Formula, Space group, System, measured, Functional, Remark, Result
CoZrP2, "P4/nmm, #129", "(100)-oriented surface, 7.2 Å film", -, PBE, -, calculated band gap 0.00 eV
cubic CdTe, -, "(110)-oriented surface, 7.0 Å film", bulk CdTe (F-43m): band gap 1.45 eV (298 K), HSE06, -, calculated minimum direct band gap 2.208 eV
Mo, Im-3m, -, -, PW91, -, "near-Fermi-level density of states (DOS, window half-width ≈ 0.2 eV) 0.635 states/eV per atom; Fermi velocity averaged over the Fermi surface 7.851 10⁵ m/s"
orthorhombic SiP2, Pbam, -, SiP2 (Pa-3): volume 15.36 Å³/atom (diffraction), PET-MAD-S 1.6+D3(BJ) (machine-learned potential), -, V/N 20.1 Å³ per atom
fluorite-type SrF2, -, "(111)-oriented surface, 6.7 Å film", -, PBEsol+D3(BJ), -, conduction band minimum below the vacuum level 0.41 eV
AlBN2, -, "slab model of the (010) surface, about 10 Å thick (on the ordered crystal's own axes), with Ga for the outermost Al", -, PBE, -, average distance from each atom to its closest neighbor 1.664 Å; out-of-plane distance between the outermost atoms 8.201 Å; distance from a substituted site to the nearest host atom in the film 1.870 Å
fergusonite LaNbO4, "C2/c, #15", "(010)-oriented surface, 5.7 Å film", -, PBE, doubtful: it includes the strain energy of another functional's geometry, γ_surf 0.86 J m⁻²
sinoite (Si2N2O), -, -, -, r2SCAN, -, calculated minimum direct band gap 5.611 eV
Pd2Ge, "P31m, #157", "Si_{Ge} (site 1 of 2), 1 in 9", -, PBEsol, -, "near-Fermi-level density of states (DOS, window half-width ≈ 0.4 eV) 0.233 states/eV per atom"
hcp Al, -, -, Al (Fm-3m): volume 16.60 Å³/atom (diffraction), MACE-MPA-0 (machine-learned potential), -, V/N 16.5 Å³ per atom
In2AlAs3, "Cc, #9", -, -, MACE-MPA-0 (machine-learned potential), -, V/N 27.4 Å³ per atom
LiC, "Immm, #71", "(010)-oriented surface, 12.1 Å film", -, HSE06@PBE, -, conduction band minimum below the vacuum level 3.18 eV